In3Al2GaN6 (space group P31m) by PET-OMat-S (machine-learned potential) -> cell volume per atom 13.5 Å^3/atom
Li$_4$Cl$_3$F (space group Pm-3m) by r2SCAN+D3(BJ)-ATM -> cell volume per atom 14.6 Å^3/atom
ordered Sn$_{0.5}$Si$_{0.5}$O$_2$ (space group P-42$_1$m), (0 0 1) face, 11.9 Å thick layer by HSE03 -> electron affinity (EA) 4.83 eV
rh-In$_2$O$_3$, (0001) face, 9.8 Å thick layer by PBEsol (remark: doubtful: it includes the strain energy of another functional's geometry) -> surface energy σ 1.10 J m⁻²
corundum V$_2$O$_3$ (space group R-3c), neutral vanadium vacancy defect ($\mathrm{Va_{V}}$), 40-atom simulation cell by PBEsol -> average outward breathing displacement of the defect's nearest neighbours 0.104 Å, maximum change in position of a host atom 0.134 Å
HgSnCO (space group R3m), (11-20) face, 10.9 Å thick layer by r2SCANh -> ionization energy 5.76 eV
ordered Hg$_{0.5}$Zn$_{0.5}$S (space group R3m), (11-20) face, 8.1 Å thick layer by PBE -> calculated minimum direct energy gap 1.386 eV
Fe$_2$CoCu (space group Pmmm) by PBEsol (remark: doubtful: it includes the strain energy of another functional's geometry) -> heat of formation 0.12 eV atom⁻¹
CoCuSi4 (space group R-3m), (11-20) surface, 5.8 Å film by PBEsol (remark: doubtful: it includes the strain energy of another functional's geometry) -> surface energy σ 1.60 J m⁻²
PdPtTa4S4Se8, sheet by CHGNet 0.3.0 (machine-learned potential) -> mixing energy relative to isostructural PdTa$_2$S$_2$Se$_4$ and PtTa$_2$S$_2$Se$_4$ sheets 1.180 meV atom⁻¹
ordered Zr$_{0.5}$Ti$_{0.5}$Si (space group Pmn2$_1$), (1 0 0) face, 9.2 Å thick layer by PET-OMAD-S (machine-learned potential) -> surface energy σ 2.03 J m⁻²
ScGa2AlO6 (space group R3), neutral Ga vacancy (site 1 of 2), 40-atom cell by PBE -> net spin magnetic moment per cell 3 Bohr magnetons, maximum local spin moment 0.395 Bohr magnetons
CaZn$_2$Sb$_2$ (space group P-3m1) by MACE-MPA-0 (machine-learned potential) -> cell volume per atom 26.3 Å^3/atom; vs expt.: volume = 25.50 Å³/atom (diffraction)
C54 TiGe2 (space group Fddd), (100) surface, 6.2 Å film by MACE-MPA-0 (machine-learned potential) -> surface energy σ 1.47 J m⁻²
GeTe, two-dimensional structure by PBE -> ionization energy 4.24 eV
Co$_3$NiAg$_4$Cu$_8$ (space group P3m1) by PET-OMat-S (machine-learned potential) -> cell volume per atom 13.2 Å^3/atom
Cd2SeTe (space group P3m1), (11-20) surface, 6.8 Å film by PBE -> electron affinity (EA) 3.95 eV
InGa$_2$Sb$_2$As (space group P3m1), (11-20) face, 8.6 Å thick layer by PBEsol -> calculated minimum direct energy gap 0.810 eV
orthorhombic Ni$_3$Sn$_2$, (0 0 1) face, 4.1 Å thick layer by r²SCAN -> density of states within about 0.2 eV of the Fermi energy 0.828 states/eV per atom
HfMoC (space group P3m1), neutral molybdenum vacancy defect ($\mathrm{Vac_{Mo}}$), 27-atom simulation cell by WC -> density of states within about 0.4 eV of the Fermi energy 0.604 states/eV per atom
HfMoSi$_2$C$_4$ (space group P3m1), neutral silicon vacancy defect ($\mathrm{Vac_{Si}}$) (site 1 of 2), 32-atom simulation cell by PBE -> density of states within about 0.4 eV of the Fermi energy 0.371 states/eV per atom
ZrS (space group P4/nmm), (110) surface, 10.2 Å film by RPBE (remark: doubtful: it includes the strain energy of another functional's geometry) -> surface energy σ 0.46 J m⁻²
V$_3$RuCo$_2$Si$_3$ (space group Imm2) by MACE-MPA-0 (machine-learned potential) -> lowest Γ-point phonon frequency excluding acoustic modes (imaginary reported as negative) 74.19 cm^-1
ZrSe$_3$ (space group P2$_1$/m), two-dimensional structure, 2 layers thick by r²SCAN -> electron affinity (EA) 5.26 eV
Ti$_3$Te$_4$ (space group C2/m) by PET-OMat-S (machine-learned potential) -> cell volume per atom 24.4 Å^3/atom
pyrite-type PtBi2 (space group Pa-3), (001) surface, 10.3 Å film by PBE -> work function Φ 4.08 eV
CoNi$_3$ (space group Cmmm), neutral nickel vacancy defect ($\mathrm{Vac_{Ni}}$) (next to 2 Co and 10 Ni), 32-atom host supercell, Co-rich regime by r²SCAN -> ΔE$_f$ 1.60 eV
CdI2-type HfSe$_2$, two-dimensional structure, 4 layers thick by MACE-MPA-0+D3(BJ) (machine-learned potential) -> cleavage energy E$_{cl}$ 0.49 J m⁻²
fcc Ni, (1 1 1) face, 8.1 Å thick layer by MEAM (force field) -> surface energy σ 1.60 J m⁻²; vs expt.: Ni (Fm-3m): mean surface energy = 1.86 J/m² (in ultra high vacuum or helium)
In$_3$SbS$_4$ (space group I-43m) by PET-MAD-S 1.6 (machine-learned potential) -> cell volume per atom 27.4 Å^3/atom
CoNiGeSi (space group Pmc2$_1$), (0 1 0) face, 17.7 Å thick layer by PBE -> density of states within about 0.2 eV of the Fermi energy 0.374 states/eV per atom
Li$_4$Mg$_4$As$_3$P (space group P-43m) by PBEsol -> longitudinal wave speed c$_L$ in a polycrystal 6.075 km/s, transverse acoustic velocity v$_T$ in polycrystalline form 3.736 km/s, Debye temperature Θ$_D$ from the average sound velocity 460.2 K